DFT results

| Crystal | Space group | Case | Theory | Remark | Calculated E$_{gap}$ [eV] | observed |
|---|---|---|---|---|---|---|
| ordered Ga$_{0.4}$Al$_{0.6}$As(100) surface | Imm2, No. 44 | thickness t = 4.1 Å | PBE0@PBE | doubtful: the k-points may have missed a band edge, or a crossing of bands | 3.2 | - |
| c-boron nitride(110) surface | - | thickness t = 7.6 Å | PBE0@PBE | - | 4.6 | bulk BN (zincblende, F-43m): band gap 6.4 eV (300 K, indirect) |
| GaAlN2 | P3m1 | (11-20) surface, 9.5 Å film | HSE06@PBE | - | 3.5 | - |
| PbSnSSe(11-20) surface | R3m, No. 160 | thickness t = 4.2 Å | HSE06@PBE | - | 1.9 | - |
| CdSnO$_{3}$ (cadmium metastannate) | R32, No. 155 | - | PBE+D3(BJ) | - | 0.5 | CdSnO3 (Pnma): band gap 3.0 eV (powder) |
| zincblende aluminum phosphide | F-43m, No. 216 | - | GW (G0W0@PBE) | - | 2.2 | band gap 2.43 eV |
| Ca$_{2}$Sn (dicalcium stannide) | P6$_{3}$/mmc, No. 194 | - | PBEsol | - | 0.0 | Ca2Sn (PbCl2 type, Pnma): band gap 0.9 eV |
| SnSSe | P6$_{3}$mc, No. 186 | 2D form, 4 ML | optB86b-vdW | - | 0.4 | SnSSe (alloy, P-3m1): band gap 1.59 eV (nanostructure, diffuse reflectance) |